L12 LaPb3 [Pm-3m], (001) biaxial strain, ε = -2% by LDA (remark: doubtful) -> average vF 5.485 10⁵ m/s, elastic strain energy 4.631 meV per atom
Ta3Nb3As2P4 [Cm], (001) biaxial strain, ε = -3% by PBE -> a-axis length 11.66 Å, lattice parameter b 3.262 Å, c-axis length 10.47 Å, ρ_calc 9.506 g/cm³, mean distance to the closest neighbouring atom 2.520 Å, distance from phosphorus to the closest atom in its first coordination shell 2.486 Å
phosphorus tribromide [P63] by r2SCAN+D3(BJ) -> E_f -0.60 eV per atom
intermetallic RhCo2 [P-3m1] by PBEsol (remark: without LO-TO splitting) -> top zone-centre optical mode 291 cm⁻¹
cobalt monosilicide [F-43m] by MACE-MPA-0 (machine-learned potential) -> relative energy vs. the P213 polymorph 984.8 meV per atom
copper zinc germanide Cu6ZnGe [P-6m2] by PBEsol -> E_f -0.06 eV per atom
aluminum niobate [Pbcn], (001) biaxial strain, ε = +1.2% by PBEsol -> electron effective mass 1.01 m_e
ordered NbS1.5Se0.5, two-dimensional (2D) nanosheet by PBE (remark: doubtful) -> vacuum work function 5.85 eV
ordered CdTe0.75Se0.25 [P-43m], (111) biaxial strain, ε = +0.5% by bond-order (force field) -> volume 32.5 A^3/atom
InAl3N4 [P3m1] by PBEsol -> a-axis length 3.207 Å, c-axis length 20.92 Å, ρ_calc 4.487 g/cm³, mean distance to the closest neighbouring atom 1.914 Å
lithium manganese iridium oxide Li7Mn4IrO12 [C2] by MACE-MPA-0 (machine-learned potential) -> Voigt–Reuss–Hill shear modulus 50.63 GPa, Young's modulus (Voigt–Reuss–Hill average) 131.4 GPa, isotropic Poisson ratio (VRH) 0.297, longitudinal wave velocity of the polycrystalline aggregate 6.051 km/s, polycrystalline transverse sound velocity 3.248 km/s, Debye temperature from elastic constants 511.5 K
wurtzite ZnSe [P63mc] by HSE06@PBE -> computed lowest direct bandgap 2.433 eV; vs experimental value: band gap 2.83 eV (wurtzite, 300 K, direct)
SiO2 [P6222], -1.5% biaxial strain in the (10-10) plane by HSE06@PBE -> computed lowest direct bandgap 7.711 eV; vs experimental value: unstrained SiO2 (P42/mnm): optical gap 8.75 eV (single crystal, 290 K, optical absorption threshold)
WO3 [P4/nmm] by PBEsol -> Voigt–Reuss–Hill shear modulus 100.0 GPa, Young's modulus (Voigt–Reuss–Hill average) 254.7 GPa, C11 351.4 GPa, C12 207.5 GPa, C13 100.1 GPa
copper gallium oxide [Cmc21] by LDA -> computed Eg 0.00 eV; vs experimental value: CuGaO2 (phase not stated): optical gap 3.6 eV (direct absorption edge, at F and L points)
tin tungsten oxide SnWO5 [C2] by mBJ -> mh* (harmonic average over directions) 4.342 m_e
nickel arsenide [Cmc21] by PBEsol -> E_f -0.34 eV per atom; vs experimental value: NiAs (hexagonal, P63/mmc): formation enthalpy -72 kJ/mol (298 K)
GeSi5N8 [I-4], +1% biaxial strain in the (110) plane by PBEsol -> electron effective mass 0.69 m_e
hafnium chromium antimonide HfCrSb2 [P-3m1], (0001) biaxial strain, ε = +1% by PET-OMat-S (machine-learned potential) -> volume 23.0 A^3/atom
vanadium iron nickel boride V2Fe12Ni9B6 [Fm-3m] by PBE -> largest atomic spin magnetic moment 1.710 μB
lanthanum copper oxyselenide [P4/nmm] by PBEsol (remark: without LO-TO splitting) -> top zone-centre optical mode 437 cm⁻¹
ordered In1.5Ga0.5O3 [R3], (0001) in-plane biaxial strain of -2.4%, no out-of-plane cell relaxation by PBEsol -> elastic strain energy 22.28 meV per atom, average of the two in-plane principal stresses (tension taken as positive) -12.47 GPa
ordered CdSe0.25S0.25Te0.5 [Pm], (001) biaxial strain, ε = +2.4% by r2SCAN -> volume 31.8 A^3/atom
zinc-blende Si0.5Ge0.5 by revPBE -> E_f 0.04 eV per atom
magnesium lanthanum titanium oxide MgLaTiO4 [I4mm] by r2SCAN -> largest atomic spin magnetic moment 0.940 μB
sodium lanthanum zirconium oxide NaLaZr2O6 [I-42m], (001) biaxial strain, ε = +3% by PBE -> strain component in the direction normal to (001) -1.624 %
chromium tantalum sulfide CrTaS4 [P-6m2], at p = 0.5 GPa by PBEsol -> near-Fermi-level density of states (DOS, window half-width ≈ 0.2 eV) 0.436 states/eV per atom
silver bismuth oxide AgBiO2 [C2/c] by PBE -> ρ_calc 8.805 g/cm³, mean distance to the closest neighbouring atom 2.240 Å, a-axis length 6.953 Å, lattice parameter b 6.796 Å, c-axis length 6.110 Å, conventional-cell β 114.3 °
ordered In0.25Ga0.75As [P-4m2] by PET-MAD-S 1.6 (machine-learned potential) -> volume 24.2 A^3/atom
zinc-blende AlAs [F-43m] by LDA -> a-axis length 5.645 Å, ρ_calc 3.763 g/cm³, mean distance to the closest neighbouring atom 2.444 Å, minimum distance from Al to any other atom 2.444 Å; vs experimental value: a = 5.661 Å (zincblende, 298 K), density 3.76 g/cm³ (cubic, 300 K)
cadmium tin telluride Cd3SnTe4 [P4/mmm] by PBE -> lowest q = 0 optical phonon frequency ν_opt (minus sign if imaginary) 19.69 cm⁻¹
magnesium zinc oxide Mg2ZnO3 [I4/mmm], +4.5% [001]/[110] shear strain by MACE-MPA-0 (machine-learned potential) -> elastic strain energy 7.086 meV per atom, shear stress component 5.120 GPa